When NdIrAuSi3 (P-6m2) is calculated with MACE-MPA-0 (machine-learned potential), the formation energy is -0.42 eV per atom.

When a 2D sheet of Cr1 Nb1 S4 is calculated with DFT-PBE, the net magnetic moment is 0.00 μB per atom.

When AlGa2BN4 (Pm) is calculated with DFT-PBE (remark: without LO-TO splitting), the highest zone-center phonon frequency is 903 cm⁻¹.

We ran PET-OMAD-S (machine-learned potential) on Bi1 Nb2 S4 Sb1 (No. 164) and found that its lowest optical phonon at the zone centre (negative if imaginary) is 19.36 cm⁻¹.

We ran MACE-MPA-0 (machine-learned potential) on MnSiCO (Cm) (+1.5% biaxial strain in the (001) plane, other dimensions held) and found that its energy relative to the unstrained cell is 5.625 meV/atom and its mean in-plane stress, positive in tension is 4.840 GPa.

We ran GLLB-SC on chalcopyrite MgSiP2 (I-42d) and found that its calculated smallest direct gap is 2.376 eV. As measured, MgSiP2 (I-42d) has a band gap of 2.2 eV.

When Fe1 Ge4 Mn1 (No. 97) (+2% (100) biaxial strain) is calculated with DFT-PBEsol, the lattice constant c is 5.001 Å, the density is 7.712 g/cm³, the mean distance to the nearest neighbour is 2.522 Å, the shortest distance from Ge to its first shell of neighbours is 2.532 Å, the longest distance from Ge to its first shell of neighbours is 3.176 Å and the strain normal to the (100) plane is -0.853 %.

When Ag1 O1 Sb1 Te1 (No. 156) (pressurized to 2 GPa) is calculated with PBE+D3(BJ), the volume is 20.3 Å³ per atom.

We ran DFT-PBEsol on WMoN2 (P-3m1) and found that its formation energy is -0.51 eV per atom.

We ran DFT-PBEsol on hexagonal La2O3 (P-3m1) (+1.5% biaxial strain in the (10-10) plane, other dimensions held) (remark: doubtful) and found that its hole mass (harmonic mean over directions) is 1.648 m_e.

When As1 Eu1 Li1 (No. 62) is calculated with PBE+U, the net magnetic moment is 2.33 μB per atom.

We ran PET-OMat-S (machine-learned potential) on C15 TaV2 (Fd-3m) (+0.8% uniaxial strain along [111]) and found that its volume is 15.2 Å³ per atom. Experimentally, unstrained TaV2 (Fd-3m) has a volume of 15.29 Å³/atom (diffraction).

When TaNbC2 (P-6) (at 2.5 GPa) is calculated with AM05, the density of states within about 0.4 eV of the Fermi level is 0.540 states/eV per atom.

We ran DFT-PBEsol on wurtzite GaSb and found that its bulk modulus is 49 GPa. Measurements on GaSb (F-43m) find a bulk modulus of 56.5 GPa.

When N2 Pb1 Zr1 (No. 156) is calculated with PET-MAD-S 1.6+D3(BJ) (machine-learned potential), the volume is 19.5 Å³ per atom.

We ran PET-MAD-S 1.6 (machine-learned potential) on Nb1 Ru4 Ta2 W1 (No. 99) (pressurized to 4 GPa) and found that its volume is 15.3 Å³ per atom.

When Ge1 Pd2 Si1 (No. 99) is calculated with DFT-PBE, the density of states within about 0.2 eV of the Fermi level is 0.252 states/eV per atom and the mean Fermi velocity is 7.517 10⁵ m/s.

We ran DFT-PBE on Pb7S4Se3 (R-3m) (R-3m order with 43% unlike pairs) and found that its formation energy is -0.56 eV per atom.

We ran PBEsol+D3(BJ) on rhombohedral Sb (R-3m) (+3.6% biaxial strain in the (0001) plane) (remark: doubtful) and found that its density of states within about 0.2 eV of the Fermi level is 0.218 states/eV per atom.

We ran DFT-PBEsol on Ge1 Ni3 Pt1 Si3 (No. 6) (pressurized to 4 GPa) and found that its density of states within about 0.2 eV of the Fermi level is 0.289 states/eV per atom.

We ran DFT-PBE on CsCl-type ScRu (-1.5% uniaxial strain parallel to [110]) and found that its density of states within about 0.2 eV of the Fermi level is 0.930 states/eV per atom, its mean Fermi velocity is 5.133 10⁵ m/s, its energy relative to the unstrained cell is 1.581 meV/atom and its uniaxial stress, positive in tension is -2.064 GPa.

We ran DFT-PBEsol on Mg4Ni3 (C2/m) and found that its volume is 15.8 Å³ per atom.

When Cd1 Cl1 S2 Sc1 (No. 10) is calculated with DFT-PBE, the mean electron effective mass is 0.30 electron masses.

When zinc-blende SiGe (+2.25% [110]/[001] shear strain) is calculated with Tersoff (force field) (remark: without LO-TO splitting), the highest zone-center phonon frequency is 452 cm⁻¹. In experiments on Si0.5Ge0.5 (diamond-type random alloy, Fd-3m), the highest zone-centre phonon is 490 cm⁻¹ (film, 300 K, Raman scattering).

We ran GFN1-xTB (tight binding) on SnMo3S8 (Imm2) (remark: doubtful: it relaxed to a cell whose proportions differ from the given one's by over 8%) and found that its density of states within about 0.4 eV of the Fermi level is 0.181 states/eV per atom.

When Mo1 O6 W1 (No. 99) (-1.2% uniaxial strain parallel to [110]) is calculated with PET-OMat-S (machine-learned potential), the volume is 14.2 Å³ per atom.

We ran DFT-PBEsol on Ge3 La2 Mg1 Si3 (No. 38) and found that its volume is 21.3 Å³ per atom.

When 6H-GeC (initialized in the P63mc phase) is calculated with DFT-r2SCAN, the formation energy is 0.31 eV per atom.

We ran DFT (LDA) on Ca1 Li1 P1 (No. 189) (-1% (0001) biaxial strain) and found that its calculated smallest direct gap is 1.211 eV.

We ran DFT (LDA) on Ba2 O6 Sn1 Zr1 (No. 123) and found that its volume is 14.0 Å³ per atom.

We ran optB88-vdW on ScAl2BN4 (Cm) (on the lattice of GaAl2BN4) and found that its mean electron effective mass is 1.51 electron masses.

We ran PET-OMat-S (machine-learned potential) on GdYBi2 (R-3m) and found that its lowest optical phonon at the zone centre (negative if imaginary) is 81.90 cm⁻¹.